First-principles data

PBEsol run on A15 PdV3 finished: average volume per atom = 13.4 Å³ per atom; vs experiment: volume 14.07 Å³/atom (diffraction)